Calculated properties

In2Sc2YN5 (space group R-3m), R-3m order with 0% unlike pairs by DFT-PBEsol → volume 12.4 Å³ per atom
TiAlGeN (space group P-6m2), at 1.5 GPa by rev-vdW-DF2 → volume 15.9 Å³ per atom
NbTi2HfN4 (space group Pmm2) by DFT-PBEsol → formation energy -1.97 eV per atom
BAlSb2 (space group P3m1) by PET-MAD-S 1.6 (machine-learned potential) → volume 23.5 Å³ per atom
Mo2SSe3 (space group P-3m1), +1.6% biaxial strain in the (0001) plane by PBE+D3(BJ) → volume 19.6 Å³ per atom
GeSiO4 (space group P21), +1.5% biaxial strain in the (001) plane by PET-MAD-S 1.6 (machine-learned potential) → energy relative to the unstrained cell 1.059 meV/atom, mean in-plane stress, positive in tension 0.760 GPa
Al2CaGe2 (space group P-3m1) by DFT-PBEsol → volume 21.2 Å³ per atom [lab value: volume = 21.68 Å³/atom (293 K, diffraction)]
cubic perovskite rubidium tantalate by r²SCAN+D3(BJ)-ATM → energy relative to the Amm2 structure 1.79 meV/atom